Benchmark for BaMo6S8 Chevrel phase

Volume
- calculated, MACE-MPA-0 (machine-learned potential): 19.99 Å³/atom
- calculated, r2SCAN: 20.11 Å³/atom
- calculated, PBE: 20.03 Å³/atom
- calculated, PBEsol: 18.8 Å³/atom
- calculated, PET-OMat-S (machine-learned potential): 20.15 Å³/atom
- expt.: 19.54 Å³/atom (177 K, diffraction)

Lattice constant a
- calculated, r2SCAN: 9.368 Å
- calculated, PBEsol: 9.156 Å
- expt.: 9.297 Å (Chevrel phase, rhombohedral, 295 K, neutron powder diffraction)
- expt.: 9.31 Å (rhombohedral, hexagonal axes)

Lattice constant c
- calculated, PBEsol: 11.73 Å
- calculated, r2SCAN: 11.85 Å
- expt.: 11.7 Å (rhombohedral, hexagonal axes)